crystal  space group  system  functional  remark  result  lab value
MnGeSb2TeSe4  Cm  -  DFT (r2SCAN)  -  average nearest-neighbor distance at the 6-coordinate Mn site 2.819 Å  -
TiNiSi2  No. 123  -  DFT (PBE)  -  average DOS within approximately ±0.2 eV of the Fermi level 0.491 states/eV per atom; mean Fermi speed 4.170 10⁵ m/s  -
TiNbO4  No. 119  (001) biaxial strain, ε_∥ = +2.4%, ε_⊥ = 0  vdW-DF  -  net magnetic moment μ 0.11 Bohr magnetons per atom  -
Mg4TlSb  No. 166  -  PET-OMAD-S (machine-learned potential)  -  formation energy per atom -0.19 eV/atom  -
Na5Cl4Br  No. 166  ε_biax = -1.5% in the (0001) plane  DFT (PBEsol)  without LO-TO splitting  maximum zone-center phonon frequency (no LO-TO splitting) 251 1/cm  -
SnGe  P63mc  -  DFT (LDA)  doubtful  average DOS within approximately ±0.2 eV of the Fermi level 0.043 states/eV per atom  -
HgS (mercuric sulfide)  No. 63  -  DFT (r2SCAN)  -  average DOS within approximately ±0.4 eV of the Fermi level 0.317 states/eV per atom  -
Ga2TeSe  No. 160  uniaxial strain ε = +0.75% along [1-100]  PBE+D3(BJ)  -  ⟨ε_⊥⟩ -0.189 %  -
Ga2AlAs3  No. 8  uniaxial strain ε = -1% along [100]  DFT (PBE)  -  cell parameter a 20.93 Å; b 4.088 Å; c-axis length 7.040 Å; D_calc 4.563 g/cm^3; mean NN distance 2.481 Å; shortest As–neighbor distance in the first coordination shell 2.472 Å  -
3R-molybdenum(IV) sulfide  -  under an applied pressure of 6 GPa  PBE+D3(BJ)  -  cell volume per atom 15.8 Å^3/atom  MoS2 (R3m) at ambient pressure: volume 17.73 Å³/atom (diffraction)
Ta6CN2  No. 12  -  PET-OMat-S (machine-learned potential)  -  cell volume per atom 13.7 Å^3/atom  -
MgCdPb2O4  No. 6  -  DFT (r2SCAN)  -  electron effective mass 0.59 m_0  -
CaAs2O6  No. 162  -  DFT (r2SCAN)  -  C33 161.0 GPa; C44 56.08 GPa; ν_VRH 0.266; isotropic aggregate V_P 7.163 km/s; transverse acoustic velocity v_T in polycrystalline form 4.046 km/s; elastic Debye temperature θ_D 593.1 K  -
perovskite magnesium metagermanate  -  ε_biax = +0.5% in the (001) plane  DFT (PBEsol)  -  electron effective mass 0.37 m_0  -
ZnBe2N2  P-3m1  -  WC  -  electron effective mass 0.33 m_0  -
TlPbCl2Br  No. 51  under an applied pressure of 6 GPa  DFT (PBEsol)  -  D_calc 7.402 g/cm^3; mean NN distance 2.988 Å; shortest Cl–neighbor distance in the first coordination shell 2.896 Å; maximum first-shell bond length around chlorine 3.294 Å; ΔV/V -28.90 %  -
K4Cl3Br  No. 166  -  DFT (PBEsol)  -  formation energy per atom -1.96 eV/atom  -
CuMnP  P4/nmm  +2.4% uniaxial strain along [100], other dimensions held  DFT (PBE)  -  average DOS within approximately ±0.2 eV of the Fermi level 0.276 states/eV per atom; largest atomic spin magnetic moment 2.986 μ_B; energy relative to the unstrained structure 3.021 meV atom⁻¹; longitudinal stress in uniaxial tension (+) or compression (−) 3.576 GPa  -
ScBiFe2O6  No. 146  in the ferromagnetic phase  DFT (LDA)  -  formation energy per atom -2.02 eV/atom  -
HfSnSe3Te  No. 8  ε_biax = +3% in the (100) plane  DFT (PBEsol)  -  average DOS within approximately ±0.2 eV of the Fermi level 0.429 states/eV per atom  -
Ru3Pb2Se2  No. 166  -  AM05  -  average DOS within approximately ±0.2 eV of the Fermi level 1.064 states/eV per atom; spin polarisation near the Fermi level -21.53 %; largest atomic spin magnetic moment 0.306 μ_B  -
Hf3Si3N8  No. 44  -  DFT (PBE)  -  electron effective mass 0.47 m_0  -
Ag9Pd5  No. 156  -  DFT (PBEsol)  -  D_calc 11.26 g/cm^3; mean NN distance 2.788 Å; cell parameter a 2.805 Å; c-axis length 32.52 Å; avg. 1NN shell distance (Pd site) 2.785 Å  -
GaAl2  P-3m1  -  PBE+D3(BJ)  -  cell volume per atom 16.4 Å^3/atom  -